DFT results

CdSb-type zinc monoarsenide | HSE | BTE-calculated a-axis lattice thermal conductivity κL at T = 300 K at the HSE06 level 2.86 W/m·K | κL along b at 300 K (BTE, HSE06) 3.28 W/m·K | HSE06 κph(300 K) along the crystallographic c axis from the Peierls–Boltzmann equation 3.45 W/m·K | phonon MFP at 50% of cumulative κL at 300 K from the HSE06 Boltzmann transport equation 82.4 nm | isotopically pure mean κL at 300 K (HSE06, BTE) 3.21 W/m·K | proportion of heat-carrying phonon scattering due to 4-phonon interactions at 300 K (Peierls-Boltzmann equation, HSE06 hybrid functional) 9.2 % [expt.: thermal conductivity = 2 W/(m K) (295 K, total conductivity measured at 2-400 K)]